## La2Ni2O5 [C2/c]
r2SCAN+U results
largest atomic moment: 1.62 μB
magnetisation: 0.00 T
lead of parallel spins over the best other order: -25 meV per magnetic atom

## Pb₂Mg(BO₃)₂ [No. 166]
HSE06 results
calculated least direct gap: 3.77 eV

## LaPt2Ge2 [I4/mmm]
r²SCAN results
density: 11.39 g/cm³
energy above competing phases: 115 meV/atom
cohesive energy: 5.54 eV/atom
states at Fermi level: 0.52 per eV per atom

## RaSrSF₂ [No. 129]
r2SCAN+rVV10 results
volume: 21.8 Å³ per atom

## cuprostibite (dicopper antimonide)
r2SCAN+D4 results
formation energy: 0.03 eV per atom
lab value: formation enthalpy = -11.7 kJ/mol (298 K)

## lanthanum oxyselenide (La₂O₂Se) [No. 12]
r2SCAN+D4 results
volume: 21.1 Å³ per atom
lab value: La2O2Se (P-3m1): volume = 20.44 Å³/atom (diffraction)

## triiron aluminide (Fe₃Al) [No. 223]
PBE results
formation energy: -0.14 eV per atom
lab value: Fe3Al (Fm-3m): formation enthalpy = -78 kJ/mol, or -0.202 eV/atom (assessed experimental data)

## KPtTe [No. 51]
r2SCAN+rVV10 results
density: 6.49 g/cm³
energy above competing phases: 216 meV/atom
cohesive energy: 3.74 eV/atom
states at Fermi level: 0.58 per eV per atom

## Ca₅Mn₂O₈ [No. 71]
r2SCAN+U results
magnetic moment: 0.00 μB per atom

## UFe₄Al₈ [No. 139]
PBE results
magnetic moment: 0.25 μB per atom

## H₂SeCl₂O₄ [No. 8]
r2SCAN+D4 results
formation energy: -0.54 eV per atom

## Cu3PS4 [I-42m]
r2SCAN+rVV10 results
density: 4.28 g/cm³
energy above competing phases: 7 meV/atom
cohesive energy: 3.90 eV/atom